Computed values

r2SCAN predicts that C15 ZrZn2 (space group Fd-3m) has a shear wave velocity of 3.13 km/s and a ΘD of 405 K. Experiment gives it a Debye temperature of 327 K (cubic Laves, MgCu2 type, calorimetric, low-temperature heat capacity).
r2SCAN predicts that Na2Ti2As2O (space group I4/mmm) has a shear wave velocity of 3.16 km/s and a ΘD of 389 K.
r2SCAN gives boron carbide (space group Cm) a shear wave velocity of 9.15 km/s and a ΘD of 1545 K. In the lab, B4C (R-3m) shows a transverse speed of sound of 8.9 km/s (polycrystal, ultrasonic) and a Debye temperature of 1480 K (polycrystal, from elastic constants, ultrasonic pulse-echo overlap).
r2SCAN predicts that bcc iron has a shear wave velocity of 2.90 km/s and a ΘD of 419 K. In the lab, it shows a transverse speed of sound of 3240 m/s (293 K) and a Debye temperature of 467 K (α, bulk).
r2SCAN gives alpha-titanium (space group P63/mmc) a shear wave velocity of 3.42 km/s. As measured, Ti (P63/mmc) has a transverse speed of sound of 3125 m/s (298 K).
r2SCAN gives LaNiC2 (space group Amm2) a shear wave velocity of 3.54 km/s.